Cu2 In1 Te4 Y1 (P2/m, No. 10); PBEsol; cell volume per atom 26.9 Å³ per atom
C28H16S2 (P21/c), at 4.5 GPa; HSE06+D3(BJ); cell volume per atom 8.3 Å³ per atom; vs experiment: C28H16S2 (P21/c) at ambient pressure: volume 10.14 Å³/atom (113 K, diffraction)
Ge2 O8 Si1 Sn1 (Cmmm, No. 65), +1.6% uniaxial strain along [010]; r2SCAN; cell volume per atom 9.7 Å³ per atom
Nb1 Ni3 (P2_1/m, No. 11); r2SCAN; cell volume per atom 12.0 Å³ per atom; vs experiment: Nb1 Ni3 (Pmmn): volume 12.44 Å³/atom (diffraction)
Au1 Y4 Zn1 (P4/mmm, No. 123); r2SCAN; cell volume per atom 26.9 Å³ per atom
lanthanum tantalate (LaTaO4) (Cmc2_1, No. 36), +1.5% uniaxial strain along [100]; r2SCAN; cell volume per atom 13.8 Å³ per atom; vs experiment: unstrained LaTaO4 (Cmc21): volume 13.72 Å³/atom (diffraction)
Ca1 O6 Sn1 Ti2 (P4mm, No. 99); PBEsol; cell volume per atom 12.4 Å³ per atom
zinc tin antimonide (ZnSnSb2) (I-42d, No. 122); r2SCAN+SOC; cell volume per atom 31.6 Å³ per atom
Mo1 N4 Na2 Si1 (I-4, No. 82); PET-OMAD-S+D3(BJ) (machine-learned potential); cell volume per atom 13.1 Å³ per atom
Al1 Co3 Mn2 (Cmmm, No. 65), +1% uniaxial strain along [001]; PET-OMat-S (machine-learned potential); cell volume per atom 11.5 Å³ per atom
Li1 Na2 S4 Sb1 (C2, No. 5); PBEsol; cell volume per atom 23.6 Å³ per atom
C2HCl5 (Pnma, No. 62), at 1 GPa; r2SCAN+D3(BJ); cell volume per atom 19.6 Å³ per atom
TiAu3 (Pmmn); r2SCAN; cell volume per atom 16.9 Å³ per atom
neon (Ne) (Fm-3m, No. 225), at 4 GPa; r2SCAN+D3(BJ) (remark: doubtful: two programs disagree under rVV10); cell volume per atom 12.7 Å³ per atom
Nb1 O8 Sc2 Ta1 (Pnc2, No. 30), at 4 GPa; r2SCAN; cell volume per atom 11.4 Å³ per atom
Ba1 La1 Mn2 S5 (P4/mmm, No. 123), -0.75% biaxial strain in the (001) plane; PBEsol; cell volume per atom 21.2 Å³ per atom